## cubic Mg2Si, (111) biaxial strain, ε = -1%
r2SCAN0 results
computed smallest valence-to-conduction band gap at the same k-point: 3.603 eV
strain-induced change in total energy: 2.122 meV per atom
average in-plane normal stress (+ tensile, − compressive): -1.544 GPa
measured: unstrained Mg2Si (Fm-3m): smallest direct gap 2.17 eV (roughly, at 77 K, by reflectivity)